Calculated properties

HSE06+D3(BJ) run on tungsten titanium molybdenum sulfide (WTiMo₂S₈) (space group P6̄m2) finished: formation energy = -1.14 eV per atom
r²SCAN run on WMoN2 (space group Amm2) finished: volume = 10.1 Å³ per atom
PBEsol run on sodium lithium indium selenide (NaLiIn₂Se₄) (space group I4̄), same cell size and shape as NaLiGa₂Se₄ (remark: without LO-TO splitting) finished: highest zone-center phonon = 384 cm⁻¹
r²SCAN+D4 run on AlGa2PAs2 (space group I-4m2), +3% uniaxial strain along [100] finished: energy relative to the unstrained cell = 7.653 meV/atom, uniaxial stress, positive in tension = 3.675 GPa
SevenNet-0+D3(BJ) (machine-learned potential) run on WSTe (space group R3m), +2% biaxial (0001) strain at constant perpendicular cell length finished: lowest optical phonon at the zone centre (negative if imaginary) = 20.55 cm⁻¹
HSE06 run on ZrRuPdGa intermetallic (space group F4̄3m) finished: density of states within about 0.2 eV of the Fermi level = 0.568 states/eV per atom, mean Fermi velocity = 4.803 10⁵ m/s
WC run on lead tin sulfide (PbSnS₂) (space group R3̄m) finished: volume = 25.2 Å³ per atom
rev-vdW-DF2 run on Sr3CaS4 (space group Pm-3m) finished: volume = 26.6 Å³ per atom
r²SCAN run on cadmium magnesium oxide (CdMg₂O₃) (space group P3̄m1) finished: formation energy = -2.39 eV per atom
PBEsol+D3(BJ) run on HgAg₂GeTeSSe₂ (space group P1) (remark: doubtful: it includes the strain energy of another functional's geometry) finished: energy of mixing from Ag2HgGeS2Se2 and Ag2HgGeTe2Se2 in the C2 structure = 8.618 meV/atom
GW (G₀W₀@PBEsol) run on BeCN₂ (space group I4̄2d) finished: calculated smallest direct gap = 6.786 eV
MACE-MPA-0 (machine-learned potential) run on Au₇Sn intermetallic (space group Fm3̄m) finished: volume = 18.8 Å³ per atom
LDA run on Cu₂TeBr₆ (space group R3̄), -2.4% uniaxial strain parallel to [11̄00] finished: calculated smallest direct gap = 1.387 eV
LDA run on Al₂SeS (space group Cm) (remark: doubtful: it includes the strain energy of another functional's geometry) finished: formation energy = -0.79 eV per atom
PBE0-1/3 run on Ga₅P₂Sb₃ (space group R3m) finished: calculated smallest direct gap = 1.176 eV; vs expt.: GaP0.40Sb0.60 (alloy, zinc blende, F-43m): band gap = 1.04 eV (film, 300 K, spectroscopic ellipsometry)
PBEsol+SOC run on trinickel nitride (space group P6̄m2), same cell size and shape as Mn₃N finished: density of states within about 0.2 eV of the Fermi level = 0.858 states/eV per atom, largest spin moment on one atom = 0.477 μB, largest orbital moment on one atom, in size = 0.052 μB